According to GGA-PBE, potassium hexafluoroplumbate(IV) [No. 225] has a volume of 19.4 Å³/atom.

According to r²SCAN, CdGe2Te3 [No. 164] has a volume of 27.2 Å³/atom.

At the GGA-PBE level, ScIn2GaO6 [P-6m2] (at 8 GPa) shows a volume of 12.1 Å³/atom.

According to PET-OMat-S (machine-learned potential), Ga2AlSb3 [No. 12] has a volume of 23.8 Å³/atom.

According to LDA, AlBN2 [No. 38] has a volume of 10.2 Å³/atom.

At the r²SCAN level, Sr2HfSnO6 [P4/mmm] shows a volume of 13.6 Å³/atom.

According to PET-MAD-S 1.6 (machine-learned potential), Zr2CN [No. 123] has a volume of 12.6 Å³/atom.

At the PBE+D3(BJ) level, diniobium pentoxide [No. 11] (+1.2% uniaxial deformation along [100]) shows a volume of 12.9 Å³/atom. When unstrained Nb2O5 (C2/c) is measured, the volume is 11.91 Å³/atom (diffraction).

At the GGA-PBE level, Mn3Fe3Sn2 [No. 187] shows a volume of 13.9 Å³/atom.

At the GGA-PBEsol level, Ta2NbN3 [No. 8] (+2% biaxial strain parallel to (001)) shows a volume of 11.0 Å³/atom.

According to PBE+D3, hexagonal LiZnSb [P63mc] (at 1.5 GPa) has a volume of 19.8 Å³/atom.

At the r²SCAN level, CaAl2HfO6 [No. 155] shows a volume of 9.8 Å³/atom.

According to PET-OMAD-S (machine-learned potential), Y5Ni2Bi [I4/mcm] (+1.2% biaxial strain in the (001) plane) has a volume of 24.3 Å³/atom.

At the GGA-PBEsol level, CoNiAl2 [No. 31] shows a volume of 11.8 Å³/atom.

According to GGA-PBEsol, NbW [No. 65] has a volume of 16.4 Å³/atom.

At the GGA-PBE level, β-brass (CuZn) [Pm-3m] shows a volume of 13.0 Å³/atom. Experiment gives it a volume of 12.77 Å³/atom (diffraction).